First-principles data

Ga4Si3GeO14 (R-3m) was studied in r2SCAN, where its volume per atom equals 9 A^3/atom.
Ti5Pt4Au (P4/mmm) was studied in r2SCAN, where its volume per atom equals 16 A^3/atom.
BaVCoP2 (I-4m2) (at 6 GPa) was studied in SevenNet-l3i5 (machine-learned potential), where its volume per atom equals 18 A^3/atom.
NaCd4Bi3 (P4/mmm) was studied in MACE-MPA-0 (machine-learned potential), where its volume per atom equals 32 A^3/atom.
Within PET-OMAD-S (machine-learned potential), BeAs2 (C2/c) (at p = 4 GPa) is found to have a volume per atom of 18 A^3/atom.
Ga4NPAs2 (C2) was studied in GFN1-xTB (tight binding), where its volume per atom equals 20 A^3/atom.
Within HSE06, Pb5S2SeTe2 (I4mm) (at 2 GPa) is found to have a volume per atom of 30 A^3/atom.
Sr3CaS4 (P4/mmm) was studied in LDA, where its volume per atom equals 25 A^3/atom.
TaWSi4 (P4/nmm) was studied in PBEsol, where its volume per atom equals 14 A^3/atom.
BaNaNiF6 (C2) was studied in PBEsol, where its volume per atom equals 16 A^3/atom.
Within PET-OMat-S (machine-learned potential), PbMgSe2 (R-3m) (P-1 order with 50% unlike pairs) is found to have a volume per atom of 25 A^3/atom.
Fe2Si (P-3m1) (spins alternating (11-20) planes) was studied in PBEsol, where its volume per atom equals 10 A^3/atom.
AgI3 (R-3m) (at p = 3 GPa) was studied in vdW-DF2, where its volume per atom equals 39 A^3/atom.
Within PBEsol, PbZnS2 (P4/mmm) is found to have a volume per atom of 21 A^3/atom.
Measurements on unstrained V3Pt (Pm-3n) find a volume of 13.89 Å³/atom (diffraction). Within MEAM (force field), Cr3Si-type V3Pt (-1% uniaxial strain parallel to [111]) is found to have a volume per atom of 14 A^3/atom.
Ca6SiGeO2 (P4/mmm) was studied in BEEF-vdW, where its volume per atom equals 21 A^3/atom.
Within MEAM (force field), Ni2Co7 (Immm) is found to have a volume per atom of 11 A^3/atom.
Ba2ScSe4 (I4/mmm) was studied in PBEsol, where its volume per atom equals 30 A^3/atom.
Within r2SCAN+rVV10, WMo2Te6 (C2/m) (under biaxial strain of +2.4% in the (001) plane) is found to have a volume per atom of 27 A^3/atom.
Within PBEsol, PtPd2Au (P4/mmm) (under biaxial strain of +3% in the (001) plane) is found to have a volume per atom of 15 A^3/atom.
W3Ta2NbAl2 (Pm) was studied in optPBE-vdW, where its volume per atom equals 17 A^3/atom.
Within LDA, HfTiPtS6 (P3m1) is found to have a volume per atom of 19 A^3/atom.
Within PBEsol, Ir2Rh3Ag (P3m1) (-1.5% uniaxial strain parallel to [0001]) is found to have a volume per atom of 14 A^3/atom.
Hf4ZrS6Se4 (P3m1) (at p = 0.5 GPa) was studied in r2SCAN+D3(BJ), where its volume per atom equals 23 A^3/atom.